[r2SCAN meta-GGA] Nb3VN4 in #194: K0 = 312 GPa
[HSE06 hybrid DFT] CdSiN2 in I-42d: calculated lowest direct bandgap = 3.59 eV
[r2SCAN meta-GGA] MgZrO3 in #161: magnetic moment = 0.00 μB per atom
[HSE06 hybrid DFT] ordered Mg0.5Hg0.5Se in #31: calculated bandgap = 1.32 eV
[r2SCAN meta-GGA] Fe2Ga2Ge3 in #38: average volume per atom = 17.8 Å3/atom
[r2SCAN meta-GGA] TaCO4 in #136: average volume per atom = 13.4 Å3/atom
[r2SCAN meta-GGA] AlNbO3 in #187: average volume per atom = 10.2 Å3/atom
[r2SCAN meta-GGA] BaCaPb2Sn2 in #166: energy above the convex hull of competing phases = 44 meV atom⁻¹, DOS(EF) = 0.05 per eV per atom
[PBEsol+DMFT at 600 K with a fixed double counting, paramagnetic] ordered CrSe1.5S0.5 in #6, double counting: fixed, kelvin: 600: charge gap of the paramagnetic DMFT solution = 0.0 eV, long-lived local magnetic moment (DMFT) = 2.70 μ_B, instantaneous on-site magnetic moment m_inst (DMFT) = 3.06 μ_B
[r2SCAN+rVV10] LaSc2NbS6 in #2: ρ_calc = 3.71 g/cc, energy above the convex hull of competing phases = 152 meV atom⁻¹, atomization energy per atom = 5.76 eV per atom
[r2SCAN meta-GGA] LaV3SiBi in #38: ρ_calc = 7.06 g/cc, energy above the convex hull of competing phases = 40 meV atom⁻¹, atomization energy per atom = 4.89 eV per atom, DOS(EF) = 0.80 per eV per atom
[r2SCAN meta-GGA] LuCo2Zn4 in #139: formation energy = -0.20 eV per atom
[r2SCAN+rVV10] FeScGeSe5 in #2: maximum local moment m_max = 3.40 μ_B, magnetisation μ0M = 0.00 T, E(lowest non-FM order) − E(FM) = -197 meV per magnetic atom
[r2SCAN+rVV10] Mn2VS3 in #8: formation energy = -1.08 eV per atom
[r2SCAN meta-GGA] Ti5Cu8Ga3 in Pmmm: ρ_calc = 7.32 g/cc, energy above the convex hull of competing phases = 51 meV atom⁻¹, atomization energy per atom = 4.16 eV per atom, DOS(EF) = 0.30 per eV per atom
[r2SCAN meta-GGA] LiBe3BO5 in #31: average volume per atom = 7.0 Å3/atom
[r2SCAN+rVV10] Hf2CO4 in #12, spin polarisation off: formation energy = -3.11 eV per atom
[r2SCAN meta-GGA] Ba3Fe4Pd2As6 in #139: average volume per atom = 21.9 Å3/atom
[r2SCAN meta-GGA] TiGeRuO6 in #20 (remark: the magnetic order is undecided): magnetic moment = 0.00 μB per atom
[r2SCAN meta-GGA] K2Li2Ti3Te6 in #166: formation energy = -0.99 eV per atom
[r2SCAN+rVV10] Na4MgWO6 (10-2) surface in #15: E_vac − E_VBM = 4.29 eV
[r2SCAN meta-GGA] BaCaPd2O5 in #4: average volume per atom = 14.3 Å3/atom
[r2SCAN+U] KCuVF7 in C2/c: maximum altermagnetic spin splitting = 0.31 eV, average altermagnetic spin splitting = 0.069 eV, E(lowest non-altermagnetic order) − E(lowest altermagnetic order) = 0.2 meV per magnetic atom
[r2SCAN meta-GGA] ScZrO2 in #166: shear elastic modulus = 70 GPa, Young's modulus E = 183 GPa
[r2SCAN meta-GGA] B2S3 in Cm, (010) surface: surface energy σ = 0.24 J m-2
[r2SCANh] Cs3AuO in #194: magnetic moment = 0.00 μB per atom
[r2SCAN+U+rVV10] Cs4MnCl6 (100) surface in #128: E_vac − E_VBM = 5.56 eV
[r2SCAN meta-GGA] Ir2CoGa in #225: ρ_calc = 15.98 g/cc, energy above the convex hull of competing phases = 33 meV atom⁻¹, atomization energy per atom = 5.64 eV per atom, DOS(EF) = 1.02 per eV per atom
[r2SCAN meta-GGA] SrIn2GeO6 in #2: magnetic moment = 0.00 μB per atom
[optB86b-vdW] Bi2Ge3Te6 in #160: formation energy = -0.12 eV per atom; vs measured: Bi2Ge3Te6 (R-3m): formation enthalpy = -266.9 kJ/mol (powder, 298 K, EMF of concentration cells)
[diffusion Monte Carlo on cohesion (with LDA's fixed nodes, against r2SCAN)] Si2CNF in P3m1: cohesive energy correction ΔE_coh from diffusion quantum Monte Carlo = 0.03 eV per atom
[r2SCAN meta-GGA] NiGa3O3 in #1: formation energy = -1.56 eV per atom